Simulation summary

trigonal In3Ga2AlSb6 (indium gallium aluminum antimonide) in P3m1
functional: PBEsol
volume: 31.7 Å³/atom

tetragonal Sr2OTe in P4/nmm
functional: optB88-vdW
volume: 27.4 Å³/atom

triclinic MgCd3Hg2Se2Te4 in P1
functional: LDA
volume: 31.4 Å³/atom

tetragonal zircon BVO
functional: HISS
volume: 14.1 Å³/atom
experiment: volume = 14.63 Å³/atom (diffraction)

trigonal W3TiN4 (tungsten titanium nitride) in P3m1
functional: PET-OMat-S (machine-learned potential)
volume: 12.0 Å³/atom

cubic intermetallic MgRh2In in Fm-3m
functional: r2SCAN
volume: 15.6 Å³/atom

ScYO3 in P21/m
functional: PBEsol
volume: 13.8 Å³/atom

orthorhombic HfVWSi6 (hafnium vanadium tungsten silicide) in Fmm2
functional: r2SCAN
volume: 14.0 Å³/atom

orthorhombic Cs2PbSb2 (cesium lead antimonide) in Ibam
functional: r2SCAN
volume: 49.7 Å³/atom

hexagonal Zr4InSiN2 in P-6m2
functional: PBEsol
volume: 16.1 Å³/atom

tetragonal BeZnSi2Sb4 in I-4
functional: r2SCAN
volume: 26.0 Å³/atom

Ba2GeTe2F2 in P-4m2
functional: BLYP
volume: 31.7 Å³/atom